HSE06 predicts that Pb$_{3}$Si$_{5}$ [Cm, monoclinic] has an average volume per atom of 26.6 Å^3/atom.
HSE06 predicts that RbVSe2 [I-4m2] has an average volume per atom of 29.0 Å^3/atom.
PBEsol gives CdPbSn$_{2}$Te$_{4}$ [Pmmm, orthorhombic] an average volume per atom of 30.6 Å^3/atom.
r²SCAN gives YLuAl2O6 [R-3] an average volume per atom of 12.4 Å^3/atom.
SCAN predicts that CdScSe2 [R-3m] has an average volume per atom of 23.0 Å^3/atom.
HSE06 predicts that AlC$_{2}$Ti [P$\bar{6}$m2, hexagonal] has an average volume per atom of 11.7 Å^3/atom.
r2SCAN+SOC gives Ag$_{3}$Zn [I4/mmm, tetragonal] an average volume per atom of 16.4 Å^3/atom.
SCAN+rVV10 predicts that Cs$_{3}$Li$_{3}$Sb$_{2}$ [R$\bar{3}$m, rhombohedral] has an average volume per atom of 38.9 Å^3/atom.
PBEsol predicts that P$_{2}$SnZn [P$\bar{4}$m2, tetragonal] (-0.8% isotropic strain within the (001) plane) has an average volume per atom of 22.1 Å^3/atom.
SOGGA predicts that Ga$_{2}$MgS$_{3}$Se [P1, triclinic] has an average volume per atom of 22.2 Å^3/atom.
r²SCAN gives Ga5N3O3 [Pmm2] an average volume per atom of 12.3 Å^3/atom.
LDA gives MnGe2SeTe2 [P3m1] (remark: not the ground state) an average volume per atom of 23.1 Å^3/atom.
rigid-ion Morse (force field) gives SrZn3O4 [Pm-3m] an average volume per atom of 11.7 Å^3/atom.
MACE-MPA-0 (machine-learned potential) gives rhombohedral AlLaO$_{3}$ [R$\bar{3}$c, rhombohedral] an average volume per atom of 11.2 Å^3/atom. In experiments on it, the volume is 11.05 Å³/atom (diffraction).
r2SCAN+D3(BJ) gives BrGa$_{2}$IS$_{2}$ [Pmm2, orthorhombic] an average volume per atom of 25.0 Å^3/atom.
LDA gives AsAu$_{2}$PSe$_{8}$ [P1, triclinic] an average volume per atom of 26.4 Å^3/atom.